Calculated properties

cubic Laves phase lanthanum dialuminide (Fd3̄m, #227); PBE (remark: doubtful: it includes the strain energy of another functional's geometry); E_form -0.50 eV/atom; vs measured: formation enthalpy = -150.62 kJ/mol (298 K)
CsCl-type ruthenium monoaluminide; PET-OMAD-S (machine-learned potential); E_form -0.63 eV/atom; vs measured: formation enthalpy = -124.1 kJ/mol (powder, direct synthesis calorimetry)
trigonal AsGaInN (P3m1, #156); PET-MAD-S 1.6 (machine-learned potential); E_form -0.22 eV/atom
monoclinic ordered TiSi₀.₅Ge₁.₅ (P2/c, #13); PBE (remark: doubtful: it includes the strain energy of another functional's geometry); E_form -0.43 eV/atom
cubic ordered AlAs₀.₂₅P₀.₇₅ (Pm3̄m, #221); PBEsol; E_form -0.32 eV/atom
monoclinic NbPdSe₆Ta (Cm, #8), atomically thin sheet, number of layers: 1; r2SCAN (remark: doubtful: it includes the strain energy of another functional's geometry); E_form -0.77 eV/atom
GaAl2AsSb2 (P3m1); PBEsol (remark: doubtful: it includes the strain energy of another functional's geometry); E_form -0.19 eV/atom
orthorhombic AuF₅Li₂ (Cmcm, #63); PBE; E_form -1.97 eV/atom
cubic Cr₃Te (Fm3̄m, #225); MACE-MPA-0 (machine-learned potential); E_form 0.42 eV/atom
orthorhombic perovskite barium lead oxide; SevenNet-l3i5 (machine-learned potential); E_form -1.70 eV/atom
monoclinic C₃Cd₂MgN₆ (C2/m, #12); SevenNet-0 (machine-learned potential); E_form -0.23 eV/atom
trigonal CMoTi (P3m1, #156); PET-OMAD-S (machine-learned potential); E_form -0.56 eV/atom
orthorhombic CaO₆PbTi₂ (Pmm2, #25); BLYP (remark: doubtful: it relaxed to a cell whose proportions differ from the given one's by over 8%); E_form -2.96 eV/atom
karrooite (MgTi2O5) (Cmcm); r2SCAN; E_form -3.32 eV/atom; vs measured: formation enthalpy = -2509 kJ/mol, or -3.251 eV/atom (298 K, NIST-JANAF thermochemical tables)
hexagonal CoLa₂Ni₇Zn₂ (P6̄m2, #187); PBE (remark: doubtful: it includes the strain energy of another functional's geometry); E_form -0.25 eV/atom
hexagonal Hf₃Mg₂O₈ (P6₃mc, #186); LDA (remark: doubtful: it includes the strain energy of another functional's geometry); E_form -3.49 eV/atom
hexagonal AlHf₂N₃Ti₂ (P6₃/mmc, #194); PBE; E_form -1.46 eV/atom
monoclinic ordered Ge₀.₅Si₀.₅O₂ (P2₁, #4); PBEsol+D3(BJ) (remark: doubtful: it includes the strain energy of another functional's geometry); E_form -2.10 eV/atom
Hg2SO4 (P2/c); PBEsol (remark: doubtful: it includes the strain energy of another functional's geometry); E_form -1.02 eV/atom; vs measured: formation enthalpy = -740 kJ/mol (298.15 K, CODATA evaluation of measurements)
monoclinic Cu₂NiSn (P2₁/m, #11); AM05; E_form -0.04 eV/atom; vs measured: Cu2NiSn (alloy, Fm-3m): formation enthalpy = -56.39 kJ/mol, or -0.1461 eV/atom (298 K, tin solution drop calorimetry)
hexagonal CN₂Nb₃ (P6̄m2, #187); MACE-MPA-0 (machine-learned potential); E_form -0.74 eV/atom
orthorhombic ordered Mg₀.₂₅Zn₀.₇₅F₂ (Immm, #71); r2SCAN; E_form -2.90 eV/atom
orthorhombic AlPt₂Th (Cmcm, #63); r2SCAN; E_form -1.12 eV/atom
hexagonal AgC₂Na₃O₆ (P6̄m2, #187); PBE; E_form -1.47 eV/atom